Simulation summary

- AsHfNi in R3m, compare: structure: LDA volume in LDA 15.05 Å³ per atom, formation energy in LDA -0.827 eV per atom
- Lu2PbS4 in Fd-3m: r²SCAN magnetic moment 0.00 μB per atom
- BaCuGa in P213, (201) facet: r²SCAN work function 2.83 eV
- Ga3Pt5 in Cmmm, (010) facet: r²SCAN surface energy 1.37 J/m²
- Li2Ag8Pb5Mg5S20 in I-4, neutral Ag vacancy: r2SCAN+rVV10 change of the net moment by a vacancy 0.00 μB
- ScTe4Zn2 in P-3m1: r2SCAN+rVV10 volume 29.4 Å³ per atom
- AlGa2InO6 in P21/m, ion: H, by: interstitial, directions: 1: r2SCAN (on a learned potential's structures, which DFT didn't relax again where its forces were small, with any size correction from that potential's own relaxations) migration barrier for interstitial H along the easiest path 0.13 eV
- SrCeGd11Cu3O24 in P1: HSE06 volume 13.9 Å³ per atom
- O6Sb2W in P21: r2SCANh volume 14.2 Å³ per atom; vs observed: O6Sb2W (P-1): volume 14.04 Å³/atom (295 K, diffraction)
- ZnBe8(SeO5)(SeO4)8 in P1, (100) surface: r²SCAN (remark: may be polar) surface energy 0.74 J/m²
- Ga2RuSb6 in P-1: r2SCAN+rVV10 magnetic moment 0.00 μB per atom
- alpha-titanium monoxide in C2/m: r²SCAN density 4.95 g/cm³, energy above competing phases 55 meV/atom, cohesive energy 6.51 eV/atom, states at Fermi level 0.12 per eV per atom; vs observed: density 4.93 g/cm³ (α, monoclinic, theoretical density); TiO (phase not stated): cohesive energy 1238.8 kJ/mol, or 6.4197 eV per atom (enthalpy of atomisation at 298.15 K)
- Be2MgTe3 in Cmc21, carriers: holes: HSE06 hole mass in HSE06, in the lightest direction 0.40 mₑ, hole mass in HSE06, in the heaviest direction 0.85 mₑ, assured density-of-states mass of the holes in HSE06 0.51 mₑ, complexity factor of the holes in HSE06 0.9, assured complexity factor of the holes in HSE06 0.9, least vertical distance from the holes' band to the next, near its edge, in HSE06 0.04 eV
- W3Al in Pm-3n, (100) surface: r²SCAN work function 4.51 eV
- O3SiYb in C2/c: r²SCAN shear modulus 48 GPa, Young's modulus 123 GPa
- epsilon-Cu3Sn in Pmmn: r²SCAN formation energy 0.03 eV per atom; vs observed: formation enthalpy -32.8 kJ/mol (orthorhombic Cu3Ti type)
- AuCsSe3U in Cmcm: HSE06 theoretical band gap 1.91 eV
- Ag3S6Sc2Y in P31m, (2-1-11) facet: r²SCAN surface energy 0.43 J/m²
- Er6Cu6BeSi5 in P31m: r²SCAN volume 17.7 Å³ per atom
- Al2GaN3 in Cmc21, C(N) center: r2SCAN+rVV10, against HSE06's band edges defect's donor level, below the conduction-band bottom 4.06 eV, defect's acceptor level, above the valence-band top 1.61 eV, defect's deepest level, from the nearer band edge 1.61 eV, peak energy of the acceptor's emission 2.52 eV, defect's classical barrier to capture 2.33 eV
- PtZr in P4/nmm: r²SCAN volume 19.3 Å³ per atom; vs observed: PtZr (Pm-3m): volume 18.13 Å³/atom (diffraction)
- I6In6Pb11SnTe12 in Cm, (010) facet: r2SCAN+rVV10 surface energy 0.47 J/m²
- CsBiTe2 in P63/mmc: r2SCAN+rVV10 bulk modulus 29 GPa
- Na2BiTaO6 in P21/c: HSE06 theoretical least direct gap 2.84 eV, theoretical band gap with spin-orbit coupling 2.88 eV